compound  symmetry  expt.  method  average volume per atom [Å³ per atom]
Sr2OsGa  R3m  -  r2SCAN+SOC  33
CdGePBi  I212121, #24  -  DFT-LDA  27
Mg3CdSe4  P-4m2  -  DFT (r2SCAN)  27
TaNi6Sb  Cmmm, #65  -  hybrid DFT (HSE06)  12
BiVO5  C2/c, #15  -  DFT-LDA  15
ZnMg2Pd9  P-3m1, #164  -  hybrid DFT (HSE06)  15
ZrHf3  Cmmm, #65  -  DFT (PBEsol)  22
Li2O  P42/mnm  Li2O (Fm-3m): volume 8.22 Å³/atom (diffraction)  PBEsol+D3(BJ)  9
RhAl3  Pmmn  -  DFT (PBEsol)  14
CuIn5  P-3m1, #164  -  PET-MAD-S 1.6 (machine-learned potential)  23
Cd2Ag2K2SeS3  P1, #1  -  optB88-vdW  26
L21 SnNi2Ti  -  volume 14.11 Å³/atom (diffraction)  PET-OMat-S (machine-learned potential)  14